In₄Al₂PAs₅ (P3m1, no. 156) by PBEsol+D3(BJ) => cell volume per atom 25.1 Å³ per atom
Al₂S₂Se (I4₁md, no. 109) by PET-OMat-S (machine-learned potential) => cell volume per atom 25.1 Å³ per atom
Ge₃SeTe₂ (P3m1, no. 156), (0001) biaxial strain, ε = +1.2% by LDA => cell volume per atom 24.8 Å³ per atom
Ga₂AlN₃ (I-4m2, no. 119), (110) biaxial strain, ε = -0.75% by mBEEF => cell volume per atom 10.9 Å³ per atom
YRu₂GeSi (I4mm, no. 107) by r2SCAN => cell volume per atom 17.1 Å³ per atom
Hg4ZnS5 (I-4m2), -0.5% uniaxial strain along [100] by r2SCAN => cell volume per atom 24.6 Å³ per atom
LiBaAs (P-6m2, no. 187) by optB88-vdW => cell volume per atom 27.3 Å³ per atom
Li3Lu2ScSe6 (P-31m) by r2SCAN => cell volume per atom 21.8 Å³ per atom
SnPt₂S₂Se₄ (C2, no. 5) by HSE06+D3(BJ) => cell volume per atom 21.2 Å³ per atom
TaAlB (Cmcm, no. 63) by r2SCAN => cell volume per atom 12.4 Å³ per atom
V2W (I4/mmm) by r2SCAN => cell volume per atom 14.1 Å³ per atom
MgB₂GeN₄ (I-42m, no. 121), under 4 GPa pressure by TM => cell volume per atom 8.3 Å³ per atom
Cd₂Be₂SSe₃ (Amm2, no. 38) by r2SCAN => cell volume per atom 21.7 Å³ per atom
L12-ordered Fe₃Pt, (110) biaxial strain, ε = +1.2% by TM => cell volume per atom 12.7 Å³ per atom [experimental value: unstrained Fe3Pt (Pm-3m): volume 14.49 Å³/atom (diffraction)]
MnSiAl (P42/mmc) by PBEsol => cell volume per atom 14.2 Å³ per atom
MgCd₃Te₄ (Amm2, no. 38) by LC-ωPBE => cell volume per atom 33.1 Å³ per atom
Cd₃Hg₃S₂Se₄ (P3m1, no. 156) by r2SCAN => cell volume per atom 28.0 Å³ per atom
ZrRuFePb (F-43m) by SevenNet-0 (machine-learned potential) => cell volume per atom 17.0 Å³ per atom
hcp In, input structure: Cmcm, No. 63 by r2SCAN => cell volume per atom 26.6 Å³ per atom [experimental value: In (I4/mmm): volume 26.14 Å³/atom (diffraction)]
HPbSI (C2/m, no. 12) by r2SCAN+rVV10 => cell volume per atom 25.7 Å³ per atom
CuC₄N₂H₄Cl₂ (C2/m, no. 12), under 1.5 GPa pressure by r2SCAN+D4 => cell volume per atom 10.7 Å³ per atom [experimental value: CuC4N2H4Cl2 (C2/m) at ambient pressure: volume 11.75 Å³/atom (295 K, diffraction)]
Cs₂O (P4₂/mnm, no. 136) by N12 => cell volume per atom 37.0 Å³ per atom [experimental value: Cs2O (R-3m): volume 33.10 Å³/atom (diffraction)]
SrWF₆ (P312, no. 149) by PBEsol+U => cell volume per atom 17.1 Å³ per atom
MgScNO (P4/mmm, no. 123), under 2.5 GPa pressure by WC => cell volume per atom 10.4 Å³ per atom